hexagonal gold silver antimonide (Au2AgSb) (P-6m2) by PET-OMat-S (machine-learned potential) → elastic tensor component C44 24.77 GPa, polycrystalline Poisson's ratio ν (Hill average) 0.439
hcp Sc (P63/mmc) by MACE-MPA-0 (machine-learned potential) (remark: without LO-TO splitting) → maximum zone-center phonon frequency (no LO-TO splitting) 224 cm-1; vs expt.: highest zone-centre phonon 230.5 cm⁻¹ (inelastic neutron scattering)
monoclinic Pd2SeS3 (Pc), ε_biax = -0.8% in the (001) plane by TPSS → electronic density of states near the Fermi level (within about 0.4 eV) 0.176 states/eV per atom
rutile nickel(II) fluoride (P42/mnm) by MS2 → maximum site-projected spin moment 1.725 μB; vs expt.: ordered moment 2 μB (rutile, for Ni)
trigonal Zn3S2Te (P3m1) by PET-OMAD-S (machine-learned potential) → G_VRH 28.21 GPa, Hill-averaged Young's modulus 73.68 GPa, elastic tensor component C11 108.3 GPa, elastic tensor component C12 42.96 GPa, elastic tensor component C13 36.45 GPa, elastic tensor component C33 121.8 GPa
tetragonal hafnium platinum nickel germanide (Hf2PtNiGe2) (P-4m2), ε_biax = +2% in the (001) plane by DFT (PBE) → V/N 19 Å³/atom
SiO2 (P6222), +2% biaxial strain in the (10-10) plane, other dimensions held by HSE06@PBE → calculated band gap 7.3 eV; vs expt.: unstrained SiO2 (amorphous, fused silica): band gap 9.0 eV (298 K)
rutile-type tantalum dioxide, at 6 GPa by CHGNet 0.3.0 (machine-learned potential) → V/N 12 Å³/atom; vs expt.: TaO2 (I41/a) at ambient pressure: volume 11.31 Å³/atom (diffraction)
IrPtGe2 (Pmn21), at 6 GPa by TPSS → calculated band gap 0.0 eV
Ga2Al3P2As3 (Imm2) by DFT (PBE) → a-axis length 3.992 angstrom, b-axis length 19.95 angstrom, c 5.643 angstrom, D_calc 3.748 g/cm³, mean NN distance 2.420 angstrom, minimum first-shell distance around As 2.469 angstrom
orthorhombic zirconium monosilicide (ZrSi) (Cmcm) by DFT-LDA → electronic density of states near the Fermi level (within about 0.4 eV) 0.455 states/eV per atom
monoclinic Ti2SiGe (C2/m), (010) biaxial strain, ε∥ = -3.6%, ε⊥ = 0 by DFT (PBEsol) → electronic density of states near the Fermi level (within about 0.2 eV) 0.469 states/eV per atom, energy relative to the unstrained structure 41.41 meV/atom, mean in-plane stress (negative in compression) -13.23 GPa
orthorhombic MgGaB2C2 (Pmm2) by revTPSS → electronic density of states near the Fermi level (within about 0.2 eV) 0.172 states/eV per atom
orthorhombic lutetium tantalate (LuTaO4) (Pmn21) by DFT (PBEsol) → V/N 21 Å³/atom; vs expt.: LuTaO4 (P2/c): volume 11.92 Å³/atom (diffraction)
monoclinic hafnium titanium carbide (Hf2TiC3) (P2/m), ε_biax = -3.6% in the (001) plane by DFT (PBEsol) → a-axis length 5.328 angstrom, b-axis length 3.080 angstrom, c 7.982 angstrom, D_calc 11.18 g/cm³, mean NN distance 2.201 angstrom, minimum first-shell distance around C 2.183 angstrom
orthorhombic Sr4In2PN (Amm2), +2% [100] uniaxial strain, lateral dimensions fixed by DFT (PBE) (remark: doubtful: the average over energy may be far from the value at the Fermi level itself, and can even change the other way) → electronic density of states near the Fermi level (within about 0.2 eV) 0.507 states/eV per atom